SiAs4Se8 [F-43m] by r²SCAN+rVV10 → ΔHf -0.17 eV atom⁻¹
DyZn [Cmcm], spin-paired calculation by DFT-r2SCAN → ΔHf -0.35 eV atom⁻¹
La2Ni3As4 [P-4m2] by DFT-r2SCAN → ΔHf -0.97 eV atom⁻¹
tavorite-type lithium vanadium fluorophosphate by HSE06+D3 → ΔHf -2.72 eV atom⁻¹
rutile rhodium dioxide by DFT-r2SCAN → ΔHf -0.96 eV atom⁻¹ [expt.: formation enthalpy -244.9 kJ/mol (powder, 298.15 K, solid-state EMF cell)]
Y5V2O12 [P-1] by r²SCAN+U → ΔHf -3.51 eV atom⁻¹
La2C3 [I-43d], no spin by r²SCAN+rVV10 → ΔHf -0.32 eV atom⁻¹
SmCrTeO6 [P-31c] by r²SCAN+U → ΔHf -2.39 eV atom⁻¹
Ca3(TeO3)2Br2 [C2/m] by r²SCAN+rVV10 → ΔHf -2.19 eV atom⁻¹
VCo2Ni [R-3m] by DFT-r2SCAN → ΔHf -0.11 eV atom⁻¹
clinocervantite (antimony tetroxide) by r²SCANh → ΔHf -1.49 eV atom⁻¹ [expt.: Sb2O4 (orthorhombic, Pna21): formation enthalpy -908 kJ/mol, or -1.57 eV/atom]
Mn6CoRu [C2/m] by DFT-r2SCAN → ΔHf -0.13 eV atom⁻¹